LiRuAs (P-62m) / SCAN / density of states within about 0.2 eV of the Fermi level 0.300 states/eV per atom
Ru3CuAl4 (Pmmm) / DFT-PBEsol / bulk modulus 195 GPa
Sc3InYN5 (R3m) / B1WC / theoretical smallest direct gap 2.394 eV
TiZrSn2Bi2 (P4mm) / DFT (LDA) (remark: doubtful: it includes the strain energy of another functional's geometry) / formation energy -0.33 eV per atom
AuLaO2 (R-3m) / DFT-HSE06 (remark: without LO-TO splitting) / highest zone-center phonon 641 cm⁻¹
Ta3Pt2 (Fmmm) / DFT-PBEsol (remark: doubtful: it relaxed to a cell whose proportions differ from the given one's by over 8%) / volume 16.7 Å³ per atom
MnTe (F-43m) / DFT-HSE06 (remark: without LO-TO splitting) / highest zone-center phonon 178 cm⁻¹; vs lab value: MnTe (F-43m): highest zone-centre phonon = 190 cm⁻¹ (film, 17 K, Raman scattering)
ZrMnZn4 (F-43m) / MACE-MPA-0 (machine-learned potential) / longitudinal speed of sound in a polycrystal 4.301 km/s / transverse speed of sound in a polycrystal 2.338 km/s / elastic Debye temperature 311.2 K